Simulation summary

rhombohedral MnZrO3 (R-3), uniaxially strained by +0.8% along [1-100] by PBEsol → average lateral strain -0.302 %
LuBiTa2Se8 (Cm) by r2SCAN (remark: doubtful: it includes the strain energy of another functional's geometry) → ΔE_f -0.80 eV/atom
orthorhombic LaN3O9 (C2221) by PBE0@PBE → calculated min. direct gap 3.188 eV
trigonal lanthanum scandium oxide (LaScO3) (P3m1), same cell size and shape as LaLuO3 by PBEsol → calculated bandgap energy 3.34 eV; vs experimental value: unstrained LaScO3 (Pnma): band gap 6.0 eV (onset of optical conductivity)
cubic LiMg2Zn (Fm-3m), same cell size and shape as LiMg2Hg by MACE-MPA-0 (machine-learned potential) → G_H 15.36 GPa, Hill-averaged Young's modulus 37.77 GPa, elastic stiffness c11 30.14 GPa, elastic stiffness c12 19.86 GPa, elastic stiffness c44 30.65 GPa, Hill-averaged Poisson ratio 0.230
orthorhombic YVGe3 (Cmmm) by PBE → magnetic moment 0.00 Bohr magnetons per atom
face-centered cubic wolfram by PBEsol → average volume per atom 16.0 A^3/atom; vs experimental value: W (Im-3m): volume 15.85 Å³/atom (298 K, diffraction)
tetragonal SrPd2As2 (I4/mmm), biaxial ε_∥ = +3%, (001) plane by PET-OMat-S (machine-learned potential) → E_strained − E_unstrained 10.69 meV/atom, mean biaxial stress (tension positive) 2.605 GPa